At the LDA level, GaAlN2 (space group Pmc21) shows an average volume per atom of 10.7 Å^3/atom.
At the rigid-ion Morse (force field) level, zincochromite (zinc chromite) ((001)-plane biaxial strain: +2.4%, cell clamped out of plane) (remark: not the ground state) shows an E_strain of 15.22 meV atom⁻¹ and an average in-plane stress (σxx + σyy)/2 (tensile > 0) of 9.189 GPa.
At the r2SCAN+D3(BJ) level, TeCl2 (space group P42/mnm) (remark: doubtful) shows an average volume per atom of 39.0 Å^3/atom.
According to PET-OMAD-S (machine-learned potential), a sheet of BiSb3Te6 has an enthalpy of formation of -0.12 eV/atom.
According to r2SCAN, CuSn3 (space group C2/m) has a density of states within about 0.2 eV of the Fermi energy of 0.426 states/eV per atom.
At the PBE level, SnGeSi6 (space group P-42m) (at 1.5 GPa) shows a volumetric strain of -1.891 %.
At the GW (G₀W₀@PBE) level, Sb2Se2Te (space group R-3m) (+3% isotropic strain within the (0001) plane) shows a calculated minimum direct band gap of 0.252 eV.
At the r2SCAN level, Ta2Nb3TiC6 (space group Pm) (uniaxially strained by -1.2% along [010]) shows an average volume per atom of 11.0 Å^3/atom.
According to MACE-MPA-0 (machine-learned potential), Cd3In2SnO8 (space group Cm) (remark: without LO-TO splitting) has a highest Γ-point phonon frequency of 606 1/cm.
At the PBE+D3 level, bismuth chloride (BiCl3) (space group P-31m) shows an average volume per atom of 32.0 Å^3/atom. In the lab, BiCl3 (Pna21) shows a volume of 27.58 Å³/atom (diffraction).
At the HSE03 level, TiAl3O6 (space group R3) shows a net magnetization of 0.10 μ_B/atom.
According to PBE, WTiV2Se8 (space group C2/m) has an avg. NN distance at the Se site (3 neighbors) of 2.527 Å.
According to r2SCAN+D3(BJ), a sheet of Sb2SSeI2 (ε_biax = -1.5% in plane) has a calculated minimum direct band gap of 2.064 eV.
At the PBEsol level, TaSiC2 (space group P6_3mc) (uniaxially strained by -2.25% along [1-100]) shows a mean transverse strain ε_trans of 0.535 %.
According to PBE, lutetium tantalate (LuTaO4) (space group P-4m2) (pressure: 20 GPa) has an average volume per atom of 10.5 Å^3/atom. In the lab, LuTaO4 (P2/c) at ambient pressure shows a volume of 11.92 Å³/atom (diffraction).
At the PBE level, Pd7Cu3 (space group C2) shows a crystallographic density Dx of 10.70 g/cm³, a mean nearest-neighbour (NN) spacing of 2.682 Å, a lattice constant a of 9.387 Å, a unit-cell parameter b of 4.742 Å, a lattice constant c of 7.054 Å and an angle β between the conventional lattice vectors a and c of 112.3 deg.
At the AM05 level, Ag2ZnGeS4 (space group I-4) (+0.75% isotropic strain within the (001) plane) shows a calculated band gap Eg of 0.98 eV. In experiments on unstrained Ag2ZnGeS4 (tetragonal, I-42m), the band gap is 2.5 eV.
According to HSE06, stranskiite (CuZn2As2O8) has a highest spin moment of any atom of 0.740 Bohr magnetons.
According to PET-OMat-S (machine-learned potential), HfNb2MoN4 (space group P2/m) has an average volume per atom of 11.1 Å^3/atom.
At the PBEsol level, Fe5Co2MnNi2 (space group P4/mmm) shows an average volume per atom of 10.9 Å^3/atom.
At the HSE06@PBE level, WMoS2Se2 (space group P3m1) shows a calculated band gap Eg of 1.16 eV. Experimentally, WMoS2Se2 (alloy, P63/mmc) has an optical gap of 1.74 eV (nanostructure, UV-Vis absorbance).
According to PBEsol, ZrTi2N3 (space group I4/mmm) has a second-order elastic constant C33 of 569.8 GPa and a second-order elastic constant C44 of 141.7 GPa.
According to PBE0@PBE, LiNbO3 (space group Cmcm) has a calculated minimum direct band gap of 6.102 eV. In experiments on LiNbO3 (R3c), the smallest direct gap is 4.0 eV (single crystal, 298 K, direct transition).
At the revTPSS level, LiF2H (space group R-3m) shows an enthalpy of formation of -2.22 eV/atom. Experiment gives LiF2H (R-3m) a formation enthalpy of -938.05 kJ/mol.
According to LDA (VWN), NiFe (space group Pmmn) (+2% isotropic strain within the (001) plane) has a net magnetization of 1.55 μ_B/atom. When unstrained Fe0.5Ni0.5 (alloy, Fm-3m) is measured, the saturation moment per atom is 1.65 μB (magnetisation).
According to PBEsol, CrMnPGe (space group Cm) (uniaxially strained by -1% along [100]) (remark: doubtful) has a longest Mn bond length in the first coordination shell of 2.483 Å and a mean transverse strain ε_trans of 0.237 %.
According to BLYP, hexagonal cadmium telluride has an average volume per atom of 38.8 Å^3/atom. Experiment gives CdTe (F-43m) a volume of 34.01 Å³/atom (diffraction).
At the PET-OMAD-S (machine-learned potential) level, Zn6Se5Te (space group R3) shows a Hill shear modulus of 26.47 GPa, an isotropic Young's modulus in the Voigt–Reuss–Hill (VRH) scheme of 69.09 GPa, a second-order elastic constant C11 of 96.50 GPa, a second-order elastic constant C12 of 45.08 GPa, a second-order elastic constant C13 of 33.59 GPa and a second-order elastic constant C33 of 114.7 GPa.
At the PET-OMat-S (machine-learned potential) level, Mo5B6 (space group Cmmm) ((010)-plane biaxial strain: +3%, cell clamped out of plane) shows an E_strain of 35.26 meV atom⁻¹ and an average in-plane stress (σxx + σyy)/2 (tensile > 0) of 17.75 GPa.
According to r2SCAN, Cd2Bi2S4IBr (space group Cm) has an orientationally averaged effective hole mass (harmonic average) of 1.379 m₀.
According to PBE, a sheet of BiSbSTe2 (ε_biax = -0.5% in plane) has an E_strain of 0.552 meV atom⁻¹ and a mean in-plane 2D stress (positive = tensile) of -0.430 N/m.
According to MACE-MPA-0 (machine-learned potential), PdCuSn8 (space group C222) has a bulk elastic modulus of 51 GPa.